According to LDA, AlInO4Zn (space group R3m) (biaxial ε_∥ = -1%, (0001) plane) has a computed energy gap of 1.8 eV.
At the HSE06@PBE level, C6Si5Sn (space group Cm) (biaxial ε_∥ = +1.2%, (001) plane) shows a computed energy gap of 1.9 eV.
At the PBE level, Ag5CuSn2 (space group Pm) (under uniaxial strain of -3% in the [100] direction) shows a computed energy gap of 0.0 eV.
In experiments on ClFPb (P4/nmm), the optical gap is 4.59 eV (single crystal, transmission edge). According to HSE06@PBE, matlockite ClFPb has a computed energy gap of 4.5 eV.
At the r2SCAN+rVV10 level, O3-NaTiO2 (space group R-3m) (on the lattice of CuTiO2) shows a computed energy gap of 0.0 eV.
According to HSE06, ordered InP0.2As0.6Sb0.2 (space group Cm) has a computed energy gap of 0.4 eV.
According to PBE, ScZr3Si4 (space group Imm2) has a computed energy gap of 0.0 eV.
According to r2SCAN0, AsPSeTe2 (space group R3m) has a computed energy gap of 1.2 eV.
At the r2SCAN level, skutterudite NiSb3 (biaxial ε_∥ = -1.5%, (110) plane) shows a computed energy gap of 0.0 eV.
When unstrained Si3N4 (Fd-3m) is measured, the band gap is 5.05 eV. At the PBE level, beta-silicon nitride (under uniaxial strain of +2.4% in the [1-100] direction) shows a computed energy gap of 4.4 eV.
In the lab, SiC (P63mc) shows a band gap of 3.2 eV (2H). According to SCAN, 2H-SiC (space group P63mc) (started as wurtzite) has a computed energy gap of 2.7 eV.
At the GLLB-SC level, ordered GeS0.5Te0.5 (space group Cm) shows a computed energy gap of 0.8 eV.
According to PBEsol, Se5V2 (space group Pbam) (P = 3 GPa) has a computed energy gap of 0.0 eV.
At the PW91 level, FeMn6Ni7 (space group P4/mmm) (biaxial ε_∥ = -3%, (001) plane) shows a computed energy gap of 0.0 eV.
As measured, unstrained AlSb (sphalerite, F-43m) has a band gap of 1.6 eV (298 K). At the PBEsol level, aluminum antimonide (space group Cmcm) (under uniaxial strain of +1.5% in the [010] direction) shows a computed energy gap of 0.0 eV.
According to PBEsol0, AlGaNP (space group P3m1) (P = 3 GPa) (remark: doubtful: the run may have ended in a false, metastable or unconverged electronic or spin state) has a computed energy gap of 0.8 eV.
According to r2SCAN+rVV10, bismuth arsenide (space group R3m) has a computed energy gap of 0.0 eV.
According to PBEsol, C2InLa6Zn (space group P4/mmm) has a computed energy gap of 0.0 eV.
According to r2SCAN+SOC, ThAu (space group Cmcm) (+1.5% biaxial strain in the (001) plane, other dimensions held) has a computed energy gap of 0.0 eV.
According to PBEsol, ZnScZr2 (space group Pmm2) (at 6 GPa) has a computed energy gap of 0.0 eV.
At the HSEsol level, Al2GaN4Y (space group P3m1) (under uniaxial strain of -2% in the [0001] direction) shows a computed energy gap of 3.1 eV.
At the PBEsol level, Cs2Pt3S2Se2 (space group Fmm2) (biaxial ε_∥ = +1%, (001) plane) shows a computed energy gap of 1.4 eV.
At the PBE+D3 level, BaF6GaLi (space group P-31c) shows a computed energy gap of 6.1 eV.
At the LDA level, C3Si3Sn2Ta2 (space group R3m) (same cell size and shape as Ge2Si3C3Sn2) shows a computed energy gap of 0.0 eV.